| crystal | space group | case | functional | remark | computed band gap Eg [eV] | experiment |
|---|---|---|---|---|---|---|
| AlBN₂ | Cm, no. 8 | (010) face, 6.7 Å film | HSE06@PBE | - | 3.17 | - |
| CdMnTe₂ | R3m, no. 160 | (112̄0) face, 4.6 Å film | vdW-DF2 | not the ground state | 0.59 | bulk CdMnTe2 (alloy, F-43m): band gap 2.2 eV (293 K, optical absorption edge) |
| titanium monosilicide (TiSi) | - | film with its surfaces parallel to the (010) planes, about 10 Å thick, with Zr for the outermost Ti | DFT-PBE | - | 0.00 | - |
| gallium antimonide (GaSb) | - | film with its surfaces parallel to the (110) planes, about 11 Å thick | PBE0@PBE | - | 1.64 | - |
| scheelite-type lead molybdate | - | (001) face, 6.0 Å film | DFT-PBE | - | 3.00 | - |
| ScZnAlO₄ | R3m, no. 160 | (112̄0) face, 6.5 Å film | HSEsol | - | 4.15 | - |
| Ta₂CrWN₄ | Pm, no. 6 | - | DFT-PBEsol | - | 0.00 | - |
| PtS2 | P-3m1 | sheet, 4 layers | DFT-HSE06 | - | 0.91 | PtS2 (1T layered, P-3m1): band gap 1.03 eV (few layers, film, 3.8 nm, 77 K, STS) |